First-principles data

Q: What does PBE give for inverse spinel MgIn2S4 (Imma, no. 74)?
A: The computed minimum direct energy gap is 0.27 eV.

In the lab, TiAg (P4/nmm) shows a formation enthalpy of -3.199 kJ/mol (powder, direct synthesis calorimetry).
Task: estimate the r2SCAN result for the Ti-Ag compound TiAg (P4/mmm, no. 123).
Answer: E_f 0.07 eV atom⁻¹